Computed values

chromium mononitride [I4/mmm], +2.25% shear strain between [110] and [001]
functional: DFT (PBEsol)
largest atomic spin magnetic moment: 2.174 μB
energy difference ΔE with respect to the unstrained lattice: 1.144 meV per atom
shear stress: 1.934 GPa
measured: unstrained CrN (phase not stated): ordered moment 2.36 μB (for Cr, 4.2 K, low-temperature distorted phase, neutron diffraction)

indium chromium iron oxide (In4Cr3FeO8) [R-3m]
functional: r2SCAN meta-GGA
largest atomic spin magnetic moment: 4.080 μB

barium iron oxide (Ba2Fe3O5) [P2/m]
functional: r2SCAN meta-GGA
largest atomic spin magnetic moment: 3.560 μB

palladium nickel bismuth antimonide (Pd14Ni6Bi6Sb) [R-3]
functional: DFT (PBE)
largest atomic spin magnetic moment: 0.000 μB

KNaCoO2 [Cccm]
functional: PBE+U
largest atomic spin magnetic moment: 2.580 μB

Li2MnV3O8 [R3m], at 2 GPa, started as R3m
functional: AM05+U
largest atomic spin magnetic moment: 4.486 μB

EuCdZnP2 [P3m1], +1.5% biaxial strain in the (11-20) plane
functional: PW91
largest atomic spin magnetic moment: 6.742 μB

NaCr3Al4O12 [R-3]
functional: PBE+U
largest atomic spin magnetic moment: 2.730 μB

iron lead tantalum oxide (FePb2TaO6) [Fm-3m], on the lattice of ScPb2TaO6
functional: DFT (PBEsol)
largest atomic spin magnetic moment: 4.010 μB
measured: unstrained FePb2TaO6 (alloy, R3m): ordered moment 3.08 μB (for Fe, 10 K, neutron powder diffraction)

ilmenite-type manganese metastannate [R-3], +1.5% shear strain between [11-20] and [0001]
functional: r2SCAN meta-GGA
remark: not the ground state
largest atomic spin magnetic moment: 4.529 μB

VWO5 [I4mm], at 3 GPa
functional: DFT (PBE)
remark: doubtful
largest atomic spin magnetic moment: 0.146 μB

fluorite PrO2 [Fm-3m], at 4 GPa
functional: HSEsol
largest atomic spin magnetic moment: 1.280 μB
measured: PrO2 (Fm-3m) at ambient pressure: ordered moment 0.6 μB (for Pr, low temperature, approximate value)

nickel thiophosphate [C2/m]
functional: MS2
largest atomic spin magnetic moment: 1.421 μB
measured: ordered moment 1.05 μB (monoclinic layered honeycomb, for Ni, quoted from earlier experiment)

rhombohedral BFO, +3.6% biaxial strain in the (0001) plane, other dimensions held
functional: DFT (PBE)
largest atomic spin magnetic moment: 3.698 μB
measured: unstrained BiFeO3 (R3c): ordered moment 3.75 μB (for Fe)

calcium manganate [Pm-3m], at 2.5 GPa
functional: r2SCAN meta-GGA
largest atomic spin magnetic moment: 2.639 μB
measured: CaMnO3 (perovskite, Pnma) at ambient pressure: ordered moment 2.7 μB (for Mn, 97% of Mn as Mn4+)

manganese(II) sulfide [Cmc21], +1% uniaxial strain along [001], other dimensions held
functional: vdW-DF-cx
largest atomic spin magnetic moment: 4.104 μB
measured: unstrained MnS (α, Fm-3m): ordered moment 5 μB (for Mn, 4.2 K)

rubidium cobalt nickel fluoride (Rb3Co2NiF9) [R-3m]
functional: r2SCAN meta-GGA
largest atomic spin magnetic moment: 2.740 μB

scandium bismuth iron oxide (ScBi2FeO6) [R3], +3% biaxial strain in the (0001) plane, other dimensions held
functional: DFT (PBE)
largest atomic spin magnetic moment: 3.920 μB
hole effective mass m_h* harmonically averaged over directions: 3.201 m_0
energy difference ΔE with respect to the unstrained lattice: 21.03 meV per atom
avg. in-plane stress (+ = tension): 7.548 GPa

lanthanum iron lutetium oxide (LaFeLu2O6) [Amm2]
functional: DFT (PBE)
largest atomic spin magnetic moment: 3.878 μB

Hf4Ni3As6P2 [P-4m2]
functional: DFT (PBE)
largest atomic spin magnetic moment: 0.000 μB

cobalt vanadium iron silicide (CoVFeSi2) [Pbcm]
functional: DFT (PBE)
largest atomic spin magnetic moment: 1.030 μB

vanadium iron nickel sulfide (V2FeNiS2) [Pm]
functional: DFT (PBE)
remark: doubtful
largest atomic spin magnetic moment: 1.271 μB

lithium manganese silver fluoride (LiMn6Ag2F18) [P321]
functional: PBE+U
largest atomic spin magnetic moment: 4.630 μB

thallium chromium vanadium oxide (Tl2CrV3O8) [C2/m]
functional: PBE+U
largest atomic spin magnetic moment: 3.040 μB